{"compound": "ZnGe₂S₃", "space_group": "Imm2, orthorhombic", "method": "hybrid DFT (HSE06)", "calculated least direct gap [eV]": 2.89, "calculated band gap with spin-orbit coupling [eV]": 2.36}
{"compound": "Cu₃AlTe₃", "space_group": "Pnma, orthorhombic", "method": "DFT (r2SCAN)", "calculated least direct gap [eV]": 0.69, "calculated band gap with spin-orbit coupling [eV]": 0.52}
{"compound": "Bi₂O₂Se (bismuth oxyselenide)", "space_group": "I4/mmm, tetragonal", "method": "hybrid DFT (HSE06)", "calculated least direct gap [eV]": 2.13}
{"compound": "B₂O₃ (diboron trioxide)", "space_group": "Ia3̄, cubic", "method": "hybrid DFT (HSE06)", "calculated least direct gap [eV]": 7.46}
{"compound": "ordered GaTe₀.₅Se₀.₅", "space_group": "P6₃mc, hexagonal", "method": "hybrid DFT (HSE06)", "calculated least direct gap [eV]": 1.24, "calculated band gap with spin-orbit coupling [eV]": 1.15, "observed": "GaTe0.5Se0.5 (alloy, monoclinic, C2/m): band gap = 1.8 eV (nanostructure, photoluminescence)"}
{"compound": "Ba3O2(O2)", "space_group": "I4/mmm", "method": "hybrid DFT (HSE06)", "calculated least direct gap [eV]": 3.04, "calculated band gap with spin-orbit coupling [eV]": 2.68}
{"compound": "Rb₂PtH₄", "space_group": "P4₂/mnm, tetragonal", "method": "hybrid DFT (HSE06)", "calculated least direct gap [eV]": 4.45, "calculated band gap with spin-orbit coupling [eV]": 4.14}
{"compound": "TaS2Cl2", "space_group": "Fddd", "method": "hybrid DFT (HSE06)", "calculated least direct gap [eV]": 2.29}
{"compound": "B₂SO₆", "space_group": "I4̄2m, tetragonal", "method": "hybrid DFT (HSE06)", "calculated least direct gap [eV]": 8.24}
{"compound": "Cs₂Zn₃S₄", "space_group": "Ibam, orthorhombic", "method": "hybrid DFT (HSE06)", "calculated least direct gap [eV]": 3.99}
{"compound": "Cu₃AsS₄", "space_group": "P4̄3m, cubic", "system": "spin polarisation off", "method": "hybrid DFT (HSE06)", "calculated least direct gap [eV]": 1.57, "density [g/cm³]": 3.33, "observed": "Cu3AsS4 (Pmn21): smallest direct gap = 1.44 eV (optical and photocurrent spectra); Cu3AsS4 (enargite, Pmn21): density = 4.4 g/cm³ (mineral, specific gravity)"}
{"compound": "RbLiHfS3", "space_group": "Cmcm", "method": "hybrid DFT (HSE06)", "calculated least direct gap [eV]": 2.67}
{"compound": "Na₂Ti₄O₉ (sodium tetratitanate)", "space_group": "P2₁/m, monoclinic", "method": "hybrid DFT (HSE06)", "calculated least direct gap [eV]": 4.90}
{"compound": "TaO(AsO₄)", "space_group": "Cmc2₁, orthorhombic", "method": "hybrid DFT (HSE06)", "calculated least direct gap [eV]": 5.16}
{"compound": "Na₂CN₂ (sodium carbodiimide)", "space_group": "C2/m, monoclinic", "method": "hybrid DFT (HSE06)", "calculated least direct gap [eV]": 4.73}
{"compound": "SrUO₄ (strontium monouranate)", "space_group": "Pbcm, orthorhombic", "method": "hybrid DFT (HSE06)", "calculated least direct gap [eV]": 4.04}
{"compound": "RbNa2LiSc4O8", "space_group": "R-3m", "method": "hybrid DFT (HSE06)", "calculated least direct gap [eV]": 5.77, "calculated band gap with spin-orbit coupling [eV]": 5.11, "density [g/cm³]": 3.86, "energy above competing phases [meV/atom]": 24}
{"compound": "spinel manganous ferrite", "method": "r²SCAN+U", "calculated least direct gap [eV]": 1.03}
{"compound": "Lu₂PaNpO₈", "space_group": "I4̄m2, tetragonal", "method": "hybrid DFT (HSE06)", "calculated least direct gap [eV]": 2.85, "density [g/cm³]": 10.64, "energy above competing phases [meV/atom]": 34}
{"compound": "HgIr₂S₄", "space_group": "Fd3̄m, cubic", "method": "hybrid DFT (HSE06)", "calculated least direct gap [eV]": 2.02, "calculated band gap with spin-orbit coupling [eV]": 1.85}
{"compound": "CuGa₃P₂S₂", "space_group": "Pmc2₁, orthorhombic", "method": "hybrid DFT (HSE06)", "calculated least direct gap [eV]": 2.04, "density [g/cm³]": 4.20, "energy above competing phases [meV/atom]": 15}
{"compound": "Ba3AlHO4", "space_group": "I4/mcm", "method": "hybrid DFT (HSE06)", "calculated least direct gap [eV]": 5.15}
{"compound": "Y2Zr3N6", "space_group": "C2/m", "method": "hybrid DFT (HSE06)", "calculated least direct gap [eV]": 1.94, "calculated band gap with spin-orbit coupling [eV]": 1.50}
{"compound": "orthorhombic silicon diarsenide", "space_group": "Pbam, orthorhombic", "method": "hybrid DFT (HSE06)", "calculated least direct gap [eV]": 1.82, "calculated band gap with spin-orbit coupling [eV]": 1.73}